According to r²SCAN, a C₂Na₂Pd(11-20) slab [#164] (4.5 Å film) has a calculated minimum direct band gap of 1.506 eV. When bulk C2Na2Pd (P-3m1) is measured, the smallest direct gap is 2.09 eV (powder, diffuse reflectance).

According to r²SCAN+D3(BJ), an isolated sheet of GaInTe₂ [#186] (2 layers) has a calculated minimum direct band gap of 1.311 eV.

According to SCAN, a Pb₂SSe(11-20) slab [#166] (10.8 Å film) has a calculated minimum direct band gap of 0.319 eV. Measurements on bulk PbS0.5Se0.5 (alloy, Fm-3m) find a band gap of 0.33 eV (300 K).

According to HSE06@PBE, Li₂NbO₆Sb [#148] has a calculated minimum direct band gap of 4.930 eV.

According to HSE06@PBE, a Sr2PbO4-type Cd₂O₄Sn(010) slab (5.0 Å film) has a calculated minimum direct band gap of 2.229 eV.

According to HSE06@PBE, a MgO₂Zn(010) slab [#26] (16.8 Å film) has a calculated minimum direct band gap of 3.435 eV. Experimentally, MgO2Zn (alloy, P63mc) has a band gap of 4.5 eV (film).

According to HSE06@PBE, a BaCP₂(10-10) slab [#166] (7.5 Å film) has a calculated minimum direct band gap of 1.589 eV.

At the GGA-PBE level, SiGe [R-3m] shows a calculated minimum direct band gap of 0.508 eV.

At the HSE level, CoSSb [#198] shows a calculated minimum direct band gap of 1.444 eV. Measurements on CoSSb (Pbca) find a band gap of 0.69 eV (thermal gap from high-temperature resistivity, Arrhenius fit of resistivity).

At the GGA-PBEsol level, a (110) surface slab of AgCl (about 10 Å thick, with Cu for the outermost Ag) shows a calculated minimum direct band gap of 0.576 eV.

According to LDA, SSeSn₂ [#11] has a calculated minimum direct band gap of 0.639 eV.

At the HSE06@PBE level, the (11-20) surface of rhombohedral GeSe [R3m] (21.5 Å film) shows a calculated minimum direct band gap of 0.672 eV. In the lab, bulk GeSe (orthorhombic layered, Pnma) shows a smallest direct gap of 1.21 eV (300 K, photoreflectance).

According to HSE, B₂NP [#160] has a calculated minimum direct band gap of 2.279 eV.

At the PBE0@PBE level, a w-AlN(11-20) slab (7.8 Å film) shows a calculated minimum direct band gap of 4.633 eV. When bulk AlN (wurtzite, P63mc) is measured, the band gap is 6.28 eV (300 K).

At the HSE level, an Al₃AsP₂(11-20) slab [#156] (3.9 Å film) shows a calculated minimum direct band gap of 3.047 eV.

According to rev-vdW-DF2, an isolated sheet of AsB [#194] (2 layers) has a calculated minimum direct band gap of 0.332 eV. Measurements on bulk AsB (zinc blende, F-43m) find a smallest direct gap of 4.12 eV (300 K, spectroscopic ellipsometry).

According to HSE06@PBE, MgSe₂Zn [#156] has a calculated minimum direct band gap of 2.475 eV.

At the GGA-PBEsol level, a wurtzite CdSe(10-10) slab (7.5 Å film) shows a calculated minimum direct band gap of 1.309 eV. Measurements on bulk CdSe (P63mc) find a band gap of 1.7 eV (bulk).

At the vdW-DF2 level, a cuprite Cu₂O(111) slab (4.9 Å film) shows a calculated minimum direct band gap of 0.742 eV. Measurements on bulk Cu2O (cuprite, Pn-3m) find a band gap of 2.1 eV.

According to LDA, the (100) surface of MgCdF4 [Cmmm] (13.9 Å film) has a calculated minimum direct band gap of 2.901 eV.

According to HSE, a rocksalt ClCs(110) slab (9.8 Å film) has a calculated minimum direct band gap of 5.422 eV. Experimentally, bulk ClCs (Pm-3m) has a band gap of 8.3 eV.

At the RPBE level, O₄SiSn [#20] shows a calculated minimum direct band gap of 3.264 eV.

At the PBE+D3 level, an isolated sheet of S₃SeSn₂ [#8] (2 layers) shows a calculated minimum direct band gap of 1.099 eV.

At the HSE06@PBE level, a sheet of 2H-SnS2 [P-3m1] (3 layers) shows a calculated minimum direct band gap of 2.507 eV. When bulk SnS2 (CdI2 type, P-3m1) is measured, the smallest direct gap is 2.88 eV (single crystal, forbidden direct transitions, optical absorption).